Calculated properties

[r2SCAN] tetragonal GaNbTa (space group I4mm): V/N = 17.1 Å³ per atom
[PBEsol] SrPt3B (space group P4mm): V/N = 16.2 Å³ per atom
[PBEsol] Pt3Rh3Mg4In2 (space group P4/mmm), 1 + 1 superlattice: V/N = 15.6 Å³ per atom
[PBEsol] orthorhombic Ni₂CoFe (space group Pmm2): V/N = 10.6 Å³ per atom
[PBEsol] Cr2Co2SiGe (space group P-3m1), 2 + 2 superlattice: V/N = 11.5 Å³ per atom
[LDA] CdO (space group Fm-3m): V/N = 12.6 Å³ per atom [experiment: volume = 12.94 Å³/atom (diffraction)]
[PBEsol] trigonal BiAlCsH (space group P3m1): V/N = 29.4 Å³ per atom
[PBEsol] rhombohedral IrRuGaTi (space group R3̄m), (4,4) superlattice: V/N = 13.9 Å³ per atom
[MACE-MPA-0 (machine-learned potential)] orthorhombic ordered MoAs₀.₅P₀.₅ (space group Pmm2), (2,2) superlattice: V/N = 15.1 Å³ per atom
[LDA] cubic perovskite lanthanum aluminium oxide: V/N = 10.5 Å³ per atom [experiment: volume = 11.11 Å³/atom (diffraction)]
[rVV10] 4Hb-tantalum disulphide: V/N = 19.8 Å³ per atom [experiment: TaS2 (Fmm2): volume = 35.06 Å³/atom (diffraction)]
[PBEsol] hexagonal AlTi₂O (space group P6₃/mmc): V/N = 12.6 Å³ per atom
[HSE06] cubic CoNbSi (space group F4̄3m): V/N = 14.3 Å³ per atom
[HSE06] orthorhombic GaAlTe₃ (space group Imm2), (1,1) superlattice: V/N = 36.0 Å³ per atom
[r2SCAN+rVV10] tetragonal ordered Sr₀.₅Ca₀.₅F₂ (space group P4/nmm), (4,4) superlattice: V/N = 14.6 Å³ per atom
[r2SCAN] tetragonal elemental antimony (space group I4₁/amd): V/N = 29.1 Å³ per atom [experiment: Sb (R-3m): volume = 29.96 Å³/atom (4 K, diffraction)]
[PBEsol] CoNiInBi (space group Pmn21): V/N = 17.5 Å³ per atom
[r2SCAN] tetragonal Cd₂OTe (space group I4̄2d): V/N = 24.0 Å³ per atom
[PBEsol] cubic Cr₄NbHf (space group F4̄3m): V/N = 13.9 Å³ per atom
[PBEsol] Mo2NiPt (space group Pmm2), 3 + 3 superlattice: V/N = 13.9 Å³ per atom
[OFR2] rhombohedral ScSbIn₂O₆ (space group R3), (2,2) superlattice: V/N = 13.0 Å³ per atom
[MACE-MPA-0 (machine-learned potential)] Pt3Cu2 (space group R-3m): V/N = 14.4 Å³ per atom
[PBEsol] Hf2Ge (space group I4/mcm): V/N = 18.9 Å³ per atom
[HSE06] In8TeSeS2 (space group Pmm2), 2 + 2 superlattice: V/N = 27.2 Å³ per atom
[PBEsol] tetragonal In₂ZnGeAs₄ (space group I4̄2m): V/N = 25.2 Å³ per atom
[HSE06] hexagonal ordered Mg₀.₅Cd₀.₅Te (space group P6̄m2), (4,4) superlattice: V/N = 27.2 Å³ per atom
[rSCAN] tetragonal CoMnN₂ (space group P4̄m2), (1,1) superlattice: V/N = 9.4 Å³ per atom
[r2SCAN+D3(BJ)] monoclinic ordered Hf₀.₂₅Ti₀.₂₅Zr₀.₅S₀.₅Se₁.₅ (space group Pm), (1,1) superlattice: V/N = 23.9 Å³ per atom
[PBEsol] orthorhombic IrCoW₂ (space group Pmma), (2,2) superlattice: V/N = 13.8 Å³ per atom
[PBEsol] tetragonal HgAgNi₈Hf₂ (space group P4̄m2), (1,1) superlattice: V/N = 12.8 Å³ per atom
[rVV10] Ac2H2ClFI2 (space group R3m), 2 + 2 superlattice: V/N = 25.9 Å³ per atom
[PET-MAD-S 1.6 (machine-learned potential)] orthorhombic W₂TiTa (space group Pmma), (2,2) superlattice: V/N = 16.5 Å³ per atom